According to PBE, the potassium lanthanum titanium oxide KLaTi2O6 (#121) (ε_biax = -0.8% in the (001) plane) has a strain energy per atom of 1.642 meV/atom and a mean in-plane normal stress in the tension-positive convention of -2.497 GPa. According to PBEsol, the hafnium titanium nitride Hf2TiN3 (#71) (ε_biax = +0.8% in the (001) plane) has an average DOS within approximately ±0.2 eV of the Fermi level of 0.382 states/eV per atom. At the HSEsol level, ordered Sc0.5In0.25Al0.25N (#65) shows a calculated energy band gap of 2.01 eV. According to PBEsol, the indium copper oxide InCuO (#15) (at 8 GPa) has a V/N of 15.3 Å^3/atom. According to EAM (force field), the W-Ta-Co compound W3Ta3Co7 (#160) has a B_0 of 199 GPa. According to LDA, Ga2AlB3N6 (R3) (at 6 GPa) has an electron band mass of 0.32 mₑ. At the SevenNet-0+D3(BJ) (machine-learned potential) level, Li6LaYBi4 (P2/m) shows a G_Hill of 15.89 GPa and an isotropic Young's modulus in the Voigt–Reuss–Hill (VRH) scheme of 42.42 GPa. At the rSCAN level, titanium nitride fluoride (#216) shows a minimum optical phonon frequency ω_min at the Γ point (imaginary modes negative) of 200.8 cm-1. At the LDA level, the ruthenium zirconium nickel silicide RuZr3Ni2Si3 (#156) (remark: doubtful) shows an average DOS within approximately ±0.2 eV of the Fermi level of 0.255 states/eV per atom. According to PBE, cubic rubidium lead iodide (#221) (remark: without LO-TO splitting) has a maximum zone-center phonon frequency (no LO-TO splitting) of 61 cm-1. According to PBEsol, the silver tantalum nitride AgTaN2 (#166) has a V/N of 12.3 Å^3/atom. In the lab, NdSe (Fm-3m) shows a band gap of 0 eV (NaCl type, metallic, no gap). At the r2SCAN level, rocksalt neodymium monoselenide shows a calculated energy band gap of 0.00 eV. According to HSE06@PBE, Tl2PbSnI6 (P4/mmm) has a calculated energy band gap of 1.25 eV. At the r2SCAN level, the hafnium tin oxide HfSn3O8 (#111) (at 4 GPa) shows an a-axis length of 5.012 Å, a lattice parameter c of 5.290 Å, a crystal density of 8.280 g/cm^3, an average nearest-neighbor distance of 2.012 Å, a minimum distance from Hf to its nearest neighbors of 2.071 Å and a longest Hf bond length in the first coordination shell of 2.071 Å. At the r2SCAN level, TiVCN (#160) shows an average DOS within approximately ±0.2 eV of the Fermi level of 0.412 states/eV per atom and a ⟨v_F⟩ of 4.396 10⁵ m/s. At the PBE level, Ag2Bi2S3Te3 (Cm) shows a mean radius of the first coordination shell around the bismuth site of 2.747 Å. According to MACE-MPA-0 (machine-learned potential), Fe5Co2 (Fmmm) has a B_0 of 218 GPa. At the r2SCAN level, ilmenite-type manganese metastannate shows a formation enthalpy of -1.92 eV per atom. At the PBEsol level, GaAlO3 (Pmn21) (-1% biaxial strain in the (001) plane) shows a strain energy per atom of 1.748 meV/atom and a mean in-plane normal stress in the tension-positive convention of -1.477 GPa. At the SevenNet-0 (machine-learned potential) level, the magnesium cadmium zinc oxide Mg2Cd2Zn3O7 (#160) ((0001) plane strained biaxially by +2.4%, remaining dimensions unchanged) shows a strain energy per atom of 11.19 meV/atom and a mean in-plane normal stress in the tension-positive convention of 5.234 GPa. At the PBE level, low quartz (silica) ((10-10) plane strained biaxially by +2.4%, remaining dimensions unchanged) shows a strain energy per atom of 4.095 meV/atom and a mean in-plane normal stress in the tension-positive convention of 2.259 GPa. At the r2SCAN level, the calcium nickel platinum oxide CaNi3Pt4O12 (#204) shows a magnetic moment of 0.30 μ_B/atom. According to PBEsol, Ca2OsH6 (Fm-3m) has a V/N of 10.2 Å^3/atom. At the PBEsol level, ordered Sn0.5Si0.5 (#51) shows a V/N of 26.6 Å^3/atom. According to r2SCAN, the Co-Ni-Cu compound CoNi2Cu (#187) has a magnetic moment of 0.83 μ_B/atom. According to PBE, ordered Ba0.5Sr0.5FCl (#74) has an a-axis length of 6.081 Å, a b of 6.123 Å, a lattice parameter c of 14.37 Å, a crystal density of 4.146 g/cm^3, an average nearest-neighbor distance of 2.768 Å and a minimum distance from Ba to its nearest neighbors of 2.677 Å. At the LDA (VWN) level, ordered Hg0.5Cd0.5Te (#166) shows an average DOS within approximately ±0.2 eV of the Fermi level of 0.542 states/eV per atom and a ⟨v_F⟩ of 6.633 10⁵ m/s. According to PBE, the tantalum phosphide Ta5P6 (#193) has an a-axis length of 6.043 Å, a lattice parameter c of 11.76 Å, a crystal density of 9.738 g/cm^3 and an average nearest-neighbor distance of 2.508 Å. In experiments on BaVSe3 (P63/mmc), the volume is 24.87 Å³/atom (diffraction). According to PBEsol, the barium vanadium selenide BaVSe3 (#194) (AFM, alternating (0001) planes) has a V/N of 23.7 Å^3/atom. According to PET-MAD-S 1.6 (machine-learned potential), the cobalt nickel silicide CoNi3Si8 (#47) (ε_biax = +1% in the (001) plane) has a minimum optical phonon frequency ω_min at the Γ point (imaginary modes negative) of 141.5 cm-1. According to vdW-DF-cx, ordered AgCl0.8Br0.2 (#12) (ε_biax = +3% in the (001) plane) has a calculated energy band gap of 0.86 eV. Measurements on unstrained MgS (Fm-3m) find a volume of 17.61 Å³/atom (diffraction). According to MACE-MPA-0 (machine-learned potential), magnesium sulfide (#186) (-1% [1-100] uniaxial strain) has a V/N of 23.1 Å^3/atom.